Formula, Symmetry, Case, measured, Method, Remark, Result
GaAl₂N₃, "Cm, no. 8", "neutral N vacancy (site 6 of 6), 24-atom cell", "GaAl2N3 (alloy, P63mc): band gap = 4.87 eV (film, optical transmittance and reflectance)", r2SCAN+D3(BJ), "doubtful: the moment doesn't fit the electron count, so bands are partly filled on this k-mesh", theoretical maximum gap around the Fermi energy 2.176 eV; theoretical energy gap between occupied and unoccupied states 0.000 eV
CoWMo2Si8, Immm, -, -, r²SCAN, -, ΔE_f -0.25 eV atom⁻¹
InGaPSb (112̄0) surface, "P3m1, no. 156", 8.5 Å film, -, GGA-PBE, -, γ_surf 0.16 J m-2
HfZr3O8, P-42m, "Y substituting for Zr (4-fold site), 8.33% Y", -, GGA-PBEsol, -, theoretical maximum gap around the Fermi energy 4.078 eV; theoretical energy gap between occupied and unoccupied states 0.000 eV